{"formula": "KRbH2I4", "sg": "I422", "xc": "BEEF-vdW", "volume per atom [Å³ per atom]": 39.3}
{"formula": "Ti2WIn", "sg": "P4/mmm, no. 123", "case": "+3% strain applied along the [110] axis", "xc": "TM", "volume per atom [Å³ per atom]": 17.4}
{"formula": "ordered Mg0.5Cd0.5Se", "sg": "Cm, no. 8", "xc": "WC", "volume per atom [Å³ per atom]": 27.8}
{"formula": "ZnAu2Al", "sg": "P6_3/mmc, no. 194", "xc": "DFT (LDA)", "volume per atom [Å³ per atom]": 16.5}
{"formula": "Ti3MoCo2", "sg": "Fmm2, no. 42", "xc": "DFT-r2SCAN", "volume per atom [Å³ per atom]": 14.2}
{"formula": "TlSbF6", "sg": "C2/m", "xc": "DFT-PBEsol", "volume per atom [Å³ per atom]": 19.4}
{"formula": "Ba2CuAu", "sg": "P63/mmc", "xc": "DFT-r2SCAN", "volume per atom [Å³ per atom]": 38.3}
{"formula": "BaSrAg2Sb2", "sg": "P-3m1, no. 164", "xc": "DFT-r2SCAN", "volume per atom [Å³ per atom]": 30.2}
{"formula": "ordered InP0.75Sb0.25", "sg": "R3m, no. 160", "xc": "DFT (LDA)", "volume per atom [Å³ per atom]": 27.0}
{"formula": "KHF2", "sg": "R-3m, no. 166", "xc": "r2SCAN+D3(BJ)", "volume per atom [Å³ per atom]": 16.8, "lab value": "KHF2 (I4/mcm): volume 13.68 Å³/atom (diffraction)"}
{"formula": "La3SbBiAs", "sg": "C2/c, no. 15", "case": "at a pressure of 2 GPa", "xc": "DFT-HSE06", "volume per atom [Å³ per atom]": 32.5}
{"formula": "rock-salt MgS", "xc": "DFT-r2SCAN", "volume per atom [Å³ per atom]": 17.5, "lab value": "volume 17.61 Å³/atom (diffraction)"}